Sc3Al2Ga2N7 [R3m] | MACE-MPA-0 (machine-learned potential) (remark: without LO-TO splitting) | top zone-centre optical mode 667 cm-1
Zr3Cr2C2N3 [R3m] | MACE-MPA-0 (machine-learned potential) (remark: without LO-TO splitting) | top zone-centre optical mode 588 cm-1
Co5Hf [Cmmm] | PET-OMat-S (machine-learned potential) (remark: without LO-TO splitting) | top zone-centre optical mode 258 cm-1
Pb2MoTi3 [Cmmm] | DFT-HSE06 (remark: without LO-TO splitting) | top zone-centre optical mode 286 cm-1
C40 CrSi2 [P6222] | DFT-PBEsol (remark: without LO-TO splitting) | top zone-centre optical mode 483 cm-1 [experiment: highest zone-centre phonon 456 cm⁻¹ (the highest Raman-active mode, at 295 K, by Raman spectroscopy, on a single crystal)]
Pt2CoAl4 [P4/mmm] | HISS (remark: without LO-TO splitting) | top zone-centre optical mode 365 cm-1
HfRhAgSn [F-43m] | DFT-HSE06 (remark: without LO-TO splitting) | top zone-centre optical mode 149 cm-1
FeAl6Ge2 [P-62m] | DFT-PBEsol (remark: without LO-TO splitting) | top zone-centre optical mode 329 cm-1
Lu5CSe4 [I4/m] | DFT-PBEsol (remark: without LO-TO splitting) | top zone-centre optical mode 469 cm-1
HgCdS2 [R3m] | DFT-PBEsol (remark: without LO-TO splitting) | top zone-centre optical mode 291 cm-1
InSbSTe2 [Imm2] | SevenNet-l3i5 (machine-learned potential) (remark: without LO-TO splitting) | top zone-centre optical mode 181 cm-1
Cu4AgNb [F-43m] | DFT-PBEsol (remark: without LO-TO splitting) | top zone-centre optical mode 364 cm-1